First-principles data

Eu$_{2}$Mn$_{2}$CoSi$_{5}$ (space group Ibam, No. 72)
functional: PBE+U
largest atomic spin magnetic moment: 6.650 μB

CuAlCr$_{4}$S$_{8}$ (space group F$\bar{4}$3m, No. 216)
functional: SCAN
largest atomic spin magnetic moment: 2.949 μB
lab value: ordered moment = 2.2 μB (for Cr, 2 K, powder neutron diffraction)